First-principles data

We ran GGA-PBEsol on WMoO6 in P4mm ((001)-plane biaxial strain: -1.6%) and found that its a is 5.219 angstrom, its density is 5.679 g/cm³, its mean nearest-neighbour distance is 1.802 angstrom, its longest Mo bond length in the first coordination shell is 1.870 angstrom and its out-of-plane strain ε_⊥ for the (001) orientation is 1.771 %.
We ran rigid-ion Morse (force field) on CoCr2O4 in F-43m (-1.5% biaxial strain in the (111) plane) and found that its mean atomic volume is 10.3 Å³ per atom. In experiments on unstrained CoCr2O4 (Fd-3m), the volume is 10.34 Å³/atom (diffraction).